crystal  space group  system  measured  functional  remark  result
HfTi3O8  Immm  -  -  DFT-PBEsol  doubtful: the cell and its end members may not have kept one structure  formation energy referenced to the P42/mnm phases of TiO$_{2}$ and HfO$_{2}$ 17.01 meV per atom
MAX-phase Ti$_{2}$CGe  -  Al-on-Ge substitution, 25% Al  -  DFT-r2SCAN  -  average DOS within approximately ±0.4 eV of the Fermi level 0.385 states/eV per atom
MgZnSe2  P63mc  -  -  DFT-PBEsol  -  volume 24.2 Å³/atom
GaGe$_{8}$Si$_{3}$  #1  close pair  -  DFT-PBE  -  cell parameter a 8.016 Å; b lattice parameter 8.018 Å; cell parameter along the c axis 10.72 Å; closest separation of the Ga atom pair 2.553 Å
Zn$_{4}$ScNaN$_{4}$  #10  -  -  DFT-PBEsol  without LO-TO splitting  top zone-centre optical mode 585 cm-1
CSi$_{3}$  #156  As-on-Si substitution (site 6 of 6), 1 in 24  -  GFN1-xTB (tight binding)  doubtful  average DOS within approximately ±0.4 eV of the Fermi level 0.165 states/eV per atom
GeSi$_{3}$O$_{8}$  #71  Al-on-Si substitution (site 1 of 2), 1 in 9  -  DFT-PBEsol  -  cell parameter a 5.491 Å; b lattice parameter 6.000 Å; cell parameter along the c axis 6.076 Å; mean distance between the dopant and its 6 nearest neighbours 1.872 Å; per-atom volume change ΔV/V$_{0}$ 1.177 %
Sn$_{2}$CdZnO$_{6}$  #8  -  -  PBE+D3  -  calculated band gap E$_{g}$ 0.70 eV
Pb5SSe2Te2  R3m  -  -  DFT-PBEsol  -  cell parameter a 4.382 Å; cell parameter along the c axis 53.62 Å; calculated density 8.278 g cm⁻³; nearest-neighbor distance averaged over all atoms 3.062 Å; separation of the closest pair of atoms 2.982 Å
La4CuNiO8  Cmmm  -  -  PBE+U  doubtful  volume 14.6 Å³/atom
NbMoS4  Cm  As substituting for S (site 1 of 4), 1 in 24  -  r²SCAN+D3(BJ)  -  average DOS within approximately ±0.4 eV of the Fermi level 0.452 states/eV per atom
CoFe$_{4}$  #12  (100) surface plane, 17.1 Å film  -  MEAM (force field)  -  surface energy 2.36 J m⁻²
SnGe₃SeSTe₂  Pm  -  -  SevenNet-l3i5 (machine-learned potential)  -  volume 27.0 Å³/atom
VO$_{2}$(R)  -  (100) surface plane, 11.3 Å film  -  vdW-DF2  doubtful: it includes the strain energy of another functional's geometry  surface energy 0.72 J m⁻²
hexagonal PbPt  -  (10$\bar{1}$0) surface plane, 11.2 Å film  -  DFT-PBE  -  WF 4.03 eV
In2Al2P3As  Pm  -  -  GFN1-xTB (tight binding)  -  volume 23.9 Å³/atom
Al$_{6}$NbTa  #12  -  -  revPBE  -  average DOS within approximately ±0.4 eV of the Fermi level 0.165 states/eV per atom
PtBa$_{2}$H$_{6}$  #64  -  -  AM05  -  calculated band gap E$_{g}$ 1.57 eV
wolframite-type TaInO$_{4}$  -  -  volume 11.98 Å³/atom (diffraction)  DFT-PBEsol  -  volume 12.1 Å³/atom
TiZrO$_{4}$  #12  (100) surface plane, 5.1 Å film  -  DFT-PBEsol  -  electron affinity (EA) 3.53 eV
PtPdGeSi  Pmn21  (100) surface, 5.4 Å film  -  DFT (LDA)  -  average DOS within approximately ±0.2 eV of the Fermi level 0.489 states/eV per atom
RuPbO$_{3}$  #140  -  -  DFT-PBEsol  -  volume 12.1 Å³/atom
SnSiO$_{4}$  #141  (110) surface plane, 7.0 Å film  -  HSE06@PBE  -  calculated minimum vertical band gap 3.338 eV
CdAs  -  (010) film, about 8 Å thick  -  DFT-HSE06  -  electron affinity (EA) 3.66 eV